Computed values

DFT-PBEsol gives neutral V_{S} (site 4 of 5) in Hg3Zn2S5 in Cm (calculated in a cell of 30 atoms) a calculated width of the largest electronic gap close to EF of 0.347 eV and a calculated E_LUMO − E_HOMO of 0.347 eV.
DD-RSH-CAM gives TiCl2 in Fmm2 a calculated width of the largest electronic gap close to EF of 1.235 eV and a calculated E_LUMO − E_HOMO of 1.235 eV.
DFT-HSE06 predicts that neutral Se_{Sb} (site 1 of 2) in K2Sb2SeTe3 in P1 (calculated in a cell of 32 atoms) has a calculated width of the largest electronic gap close to EF of 0.731 eV, a calculated E_LUMO − E_HOMO of 0.638 eV, a net spin magnetisation per cell of 1 Bohr magnetons and a largest atomic spin magnetic moment of 0.265 Bohr magnetons.
rVV10 gives neutral Br_{i} in ZrBr2I2 in C2/c (calculated in a cell of 30 atoms) a calculated width of the largest electronic gap close to EF of 1.248 eV and a calculated E_LUMO − E_HOMO of 0.331 eV.
PBE0-1/3 predicts that F substituting for O (next to 2 Ni and 1 Te) in NiTeO4 in P21/c (1 in 24) (remark: doubtful: the cell isn't fully relaxed) has a calculated width of the largest electronic gap close to EF of 2.204 eV, a calculated E_LUMO − E_HOMO of 2.204 eV, a net spin magnetisation per cell of 1 Bohr magnetons and a largest atomic spin magnetic moment of 1.794 Bohr magnetons.
PBEsol+U predicts that Pd substituting for Ga in α-AgGaO2 in R-3m (1 in 7) has a calculated width of the largest electronic gap close to EF of 0.658 eV and a calculated E_LUMO − E_HOMO of 0.000 eV. As measured, undoped AgGaO2 (R-3m) has an optical gap of 2.4 eV (powder, optical onset).
DFT-r2SCAN gives Au_{Si} (site 2 of 4) in silica in P1 (1 of 8 replaced) a calculated width of the largest electronic gap close to EF of 2.979 eV and a calculated E_LUMO − E_HOMO of 1.091 eV. When undoped SiO2 (amorphous, fused silica) is measured, the band gap is 9.0 eV (298 K).
DFT-HSE06 predicts that Ni_{Bi} in tetragonal scheelite BVO (1 of 4 replaced) (remark: doubtful: the moment doesn't fit the electron count, so bands are partly filled on this k-mesh) has a calculated width of the largest electronic gap close to EF of 2.919 eV, a calculated E_LUMO − E_HOMO of 0.000 eV, a net spin magnetisation per cell of 2.25 Bohr magnetons and a largest atomic spin magnetic moment of 1.738 Bohr magnetons.